Compound, Symmetry, System, experiment, Method, Average volume per atom [Å³/atom]
ordered In0.75Al0.25N, Pmn21, -, -, DFT-r2SCAN, 14.1
Ag3O4P, R3c, -, Ag3O4P (P-43n): volume 13.68 Å³/atom (diffraction), DFT-r2SCAN, 13.7
Rb2Se5SnY2, P21/m, -, -, r²SCAN+rVV10, 31.8
CsI3Sr, Imma, no spin, -, r²SCAN+U, 51.4
SrPa2O6, P63/mmc, -, -, DFT-r2SCAN, 14.3
HfZr2Se4S2, C2/m, -, -, r²SCAN+rVV10, 24.6
La2NiO6Rh, P21/m, -, -, r²SCAN+U, 12.3
CrISe, I41md, -, -, DFT-r2SCAN, 26.6